First-principles data

Q: What does PET-OMat-S (machine-learned potential) give for Sc<sub>4</sub>PN<sub>3</sub> (Pm-3m)?
A: The shear modulus (Hill average) is 100.7 GPa, the Young's modulus (Hill average) is 237.9 GPa, the highest zone-centre vibration of the computed cell is 518.5 cm⁻¹, the Poisson's ratio (Hill average) is 0.182, the longitudinal speed of sound in a polycrystal is 8.149 km/s and the transverse speed of sound in a polycrystal is 5.082 km/s.

Q: What does HSE06 give for MgPt6Si (P4/mmm)?
A: The lowest optical phonon at the zone centre (negative if imaginary) is -45.75 cm⁻¹.

Task: estimate the r²SCAN result for BiNbO4 (C2/c).
Answer: static dielectric constant 59.9
Experiment gives BiNbO4 (Pnna) a static permittivity of 42.7 (ceramic, microwave, with 0.8 wt% V2O5 sintering aid, sintered 960 C).

Task: estimate the HSE06 result for AlV<sub>5</sub> (Cmmm).
Answer: volume 13.4 Å³/atom

Task: estimate the evGW0@r2SCAN result for theta-Al<sub>2</sub>O<sub>3</sub>.
Answer: calculated smallest direct gap 8.150 eV
As measured, Al2O3 (R-3c) has a band gap of 8.8 eV.

Q: What does HSE06+D3(BJ) give for TiHfSe<sub>4</sub> (P2/m)?
A: The calculated band gap is 0.20 eV.

Q: What does HSE06 give for PtK<sub>2</sub>S<sub>2</sub> (Immm) (biaxial ε<sub>∥</sub> = +2%, (010) plane)?
A: The calculated band gap is 2.35 eV.

Q: What does PBEsol give for La2NiSb (Amm2)?
A: The formation energy is -0.66 eV/atom.

Q: What does HSE06 give for Cd4Hg2S4TeSe (P1)?
A: The volume is 27.7 Å³/atom.

Q: What does PET-MAD-S 1.6 (machine-learned potential) give for CaZrCl6 (Fm-3m)?
A: The lowest optical phonon at the zone centre (negative if imaginary) is -48.40 cm⁻¹.

Task: estimate the r²SCAN result for AgBC<sub>4</sub>N<sub>4</sub> (P-43m) (-2% uniaxial strain parallel to [001]).
Answer: volume 18.9 Å³/atom

Q: What does PET-OMAD-S+D3(BJ) (machine-learned potential) give for Cd<sub>2</sub>Cu<sub>2</sub>Ba<sub>2</sub>S<sub>5</sub> (C2/m) (+2% uniaxial strain parallel to [001])?
A: The energy relative to the unstrained cell is 2.000 meV/atom and the uniaxial stress, positive in tension is 1.434 GPa.